Q: What does PBEsol give for tetragonal NbSiAs in P4/nmm (lattice fixed to that of NbSiSb)?
A: The calculated band gap is 0.0 eV.
In the lab, unstrained NbSiAs (P4/nmm) shows a band gap of 0 eV (a metal, no gap).

Q: What does GW (G0W0 from r2SCAN) give for orthorhombic Sr3AsSb in Pmmn (lattice fixed to that of Sr3AsBi)?
A: The calculated band gap is 1.7 eV.

Task: estimate the HSE06 result for CuAl2-type Ta2Ni in I4/mcm (+3% biaxial strain in the (001) plane).
Answer: calculated band gap 0.0 eV
As measured, unstrained Ta2Ni (C16, I4/mcm) has a band gap of 0 eV (a metal, no gap).

Q: What does HISS+SOC give for tetragonal Mo3Cr5 in P4/mmm?
A: The calculated band gap is 0.0 eV.

Task: estimate the PBEsol result for anti-K2NiF4-type Ca4As2O.
Answer: calculated band gap 1.1 eV

Q: What does r2SCAN+SOC give for tetragonal PdNi2Al in P4/mmm (under uniaxial strain of -1.5% in the [001] direction)?
A: The calculated band gap is 0.0 eV.

Task: estimate the HSE06+D3(BJ) result for SrMgAsI in R-3m.
Answer: calculated band gap 2.4 eV

Q: What does HSE06 give for orthorhombic ordered In0.2Ga0.8Sb in Imm2 (lattice fixed to that of InAl4Sb5)?
A: The calculated band gap is 0.4 eV.

Task: estimate the HSE06 result for rhombohedral aluminum carbide (-2% equibiaxial strain in (10-10)).
Answer: calculated band gap 1.9 eV
When unstrained Al4C3 (R-3m) is measured, the band gap is 2.3 eV (single crystal, optical absorption).

Q: What does HSE06 give for Ti4Bi2SbAs5 in Pm?
A: The calculated band gap is 0.0 eV.

Task: estimate the LDA result for trigonal Y2S2Te in P-3m1.
Answer: calculated band gap 1.4 eV

Task: estimate the PBEsol result for Zr4AlC2As in P-6m2 (on the lattice of Zr4SnC2As).
Answer: calculated band gap 0.0 eV

Q: What does HSE06 give for SiO2 in C2221 (+3.6% shear strain between [100] and [010])?
A: The calculated band gap is 7.5 eV.
Experiment gives unstrained SiO2 (phase not stated) a band gap of 9.0 eV (300 K).

Task: estimate the HSE06 result for monoclinic calcium tungstate in P2/c (-1.6% equibiaxial strain in (100)).
Answer: calculated band gap 5.0 eV

Q: What does LDA give for tetragonal ordered Hf0.5Zr1.5Zn in P4mm?
A: The calculated band gap is 0.0 eV.

Q: What does PBEsol give for orthorhombic ordered Zr0.5Ti0.5GeO4 in Immm?
A: The calculated band gap is 1.4 eV.